orthorhombic indium monosulfide in #58 by DFT-PBEsol => volume 22.9 Å3/atom [measured: volume 23.29 Å³/atom (diffraction)]
ZrCS in #12 by DFT-PBE => volume 15.3 Å3/atom
AlInPAs in #156 by DFT-PBE => volume 24.9 Å3/atom
ScTaGa2Si2 in C2 by DFT-PBE => volume 16.7 Å3/atom
AlIn2ScN4 in #65 by DFT-PBE => volume 11.7 Å3/atom
chalcopyrite silver indium sulfide by DFT-PBE => volume 25.2 Å3/atom [measured: volume 24.16 Å³/atom (diffraction)]
NbZrPbSrO6 in #10 by MACE-MPA-0 (machine-learned potential) => volume 14.1 Å3/atom
In6P3Sb2As in #8 by DFT-PBEsol => volume 28.8 Å3/atom
ordered In0.75Ga0.25Sb in #6 by DFT-PBEsol => volume 33.0 Å3/atom
Ta2NbC3 in P-3m1 by PET-MAD-S 1.6 (machine-learned potential) => volume 11.2 Å3/atom
W3ZrO8 in #1 by PET-OMat-S (machine-learned potential) (remark: doubtful: it relaxed to a cell whose proportions differ from the given one's by over 8%) => volume 11.7 Å3/atom
β-AlGaO3 in C2/m by DFT-PBE => volume 10.4 Å3/atom
Ga6As2PSb3 in #157 by PET-OMat-S (machine-learned potential) => volume 26.4 Å3/atom
Ta2Zr3C5 in #166 by PET-OMAD-S (machine-learned potential) => volume 11.9 Å3/atom
Ni2MgO4 in #88 by DFT (r2SCAN) => volume 9.9 Å3/atom
rock-salt cesium fluoride in #225 by DFT-PBEsol => volume 26.4 Å3/atom [measured: volume 27.11 Å³/atom (diffraction)]